{"formula": "HfNbS4", "sg": "P-3m1", "xc": "r²SCAN+D3(BJ)", "formation energy from the elements [eV atom⁻¹]": -1.5}
{"formula": "ordered AlTe0.5Se0.5", "sg": "P-6m2", "xc": "r²SCAN+D4", "second-order elastic constant C33 [GPa]": 27.72, "second-order elastic constant C44 [GPa]": 6.79, "highest Γ-point phonon frequency of the simulation cell [cm⁻¹]": 452.7}
{"formula": "Au3In2Ga4", "sg": "P-3m1", "xc": "PBEsol", "cell volume per atom [Å³ per atom]": 20}
{"formula": "β-InSe", "sg": "P63/mmc", "case": "sheet, 1 layer", "xc": "LDA", "formation energy from the elements [eV atom⁻¹]": -0.5}
{"formula": "TaNbC2", "sg": "C2/m", "case": "(010) surface, 7.9 Å film", "xc": "PBEsol", "density of states within about 0.2 eV of the Fermi energy [states/eV per atom]": 0.514}
{"formula": "tetragonal TlInSe2", "experiment": "a = 8.075, c = 6.847 Å (diffraction), density = 7.18 g/cm³ (tetragonal, single crystal, 293 K)", "xc": "PBE", "a [Å]": 8.275, "lattice parameter c [Å]": 6.970, "ρ [g/cm3]": 6.640, "mean nearest-neighbor separation [Å]": 2.859, "mean separation ⟨d⟩ between indium and its 4 closest neighbors [Å]": 2.651}
{"formula": "AuAg3", "sg": "R-3m", "case": "(11-20) face, 4.3 Å thin film", "xc": "PET-OMat-S (machine-learned potential)", "surface formation energy [J/m²]": 0.9}
{"formula": "cubic CdSe", "sg": "F-43m", "case": "(110) face, 10.9 Å thin film", "xc": "LDA", "surface formation energy [J/m²]": 0.5}
{"formula": "Al3P2As", "sg": "Cm", "xc": "PBEsol", "hole effective mass (harmonic mean over directions) [m₀]": 0.379}
{"formula": "Ni3S2", "sg": "R32", "case": "(0001) surface, 11.7 Å film", "xc": "PBEsol", "mean nearest-neighbor separation [Å]": 2.196, "film thickness t from the outermost nuclear positions [Å]": 10.60, "closest atom–atom distance [Å]": 2.150}
{"formula": "ordered W0.5Mo0.5S0.5Te1.5", "sg": "P3m1", "case": "neutral Mo-site vacancy (VMo), 24-atom supercell", "xc": "PBE", "calculated gap between the highest occupied and lowest unoccupied levels [eV]": 0.000}
{"formula": "NbW3Se8", "sg": "Pm", "xc": "GFN1-xTB (tight binding)", "remark": "doubtful: it relaxed to a cell whose proportions differ from the given one's by over 8%", "cell volume per atom [Å³ per atom]": 18}
{"formula": "CuInPI", "sg": "R3m", "xc": "LDA", "cell volume per atom [Å³ per atom]": 25}
{"formula": "Ag", "xc": "vdW-DF", "density of states within about 0.2 eV of the Fermi energy [states/eV per atom]": 0.278, "average Fermi velocity [10⁵ m/s]": 14.25}
{"formula": "SnSi4", "sg": "C2/m", "xc": "r²SCAN0", "remark": "doubtful", "calculated gap between the highest occupied and lowest unoccupied levels [eV]": 1.519}
{"formula": "rock-salt TiN", "sg": "Fm-3m", "case": "C substituting for N, 1 in 16", "xc": "PBEsol", "substitutional energy [eV]": 1.9}
{"formula": "beta-Si3N4", "sg": "P6_3/m", "case": "(0001) face, 5.8 Å thin film", "experiment": "bulk Si3N4 (amorphous): band gap = 5.0 eV (approximate value)", "xc": "HSE06", "calculated band gap E_g [eV]": 3.6}
{"formula": "SnSi2Ge3", "sg": "P3m1", "case": "substitutional Bi impurity at the Ge site (BiGe) (next to 4 Si), 1 of 12 replaced", "xc": "PBEsol", "density of states within about 0.4 eV of the Fermi energy [states/eV per atom]": 0.160}
{"formula": "Sb", "case": "thin (0001)-oriented layer, ca. 15 Å thick, outermost antimony exchanged for germanium", "xc": "PBEsol", "mean nearest-neighbor separation [Å]": 2.848, "vertical distance between the top and bottom atoms [Å]": 12.48, "distance from a substituted site to the nearest host atom in the film [Å]": 2.758}
{"formula": "Bi2O2S", "sg": "I4/mmm", "case": "(100) face, 3.8 Å thin film", "xc": "HSE03", "calculated band gap E_g [eV]": 2.3}
{"formula": "YGaN2", "sg": "P3m1", "xc": "HSE06@PBE", "calculated band gap E_g [eV]": 2.0}
{"formula": "ordered Hf0.25Zr0.25Ti0.5O2", "sg": "I-4", "case": "neutral O-site vacancy (VO) (site 2 of 2), 24-atom host supercell, chemical potentials taken from the elemental phases", "xc": "WC", "remark": "doubtful: it includes the strain energy of another functional's geometry", "ΔE_f [eV]": 5.8}
{"formula": "MgS", "sg": "P6_3mc", "case": "(10-10) face, 10.3 Å thin film", "xc": "HSE06@PBE", "VBM depth below vacuum [eV]": 6.8}
{"formula": "Ti6CN5", "sg": "P-1", "case": "neutral C interstitial, 24-atom cell", "xc": "r²SCAN+D3(BJ)-ATM", "density of states within about 0.4 eV of the Fermi energy [states/eV per atom]": 0.382}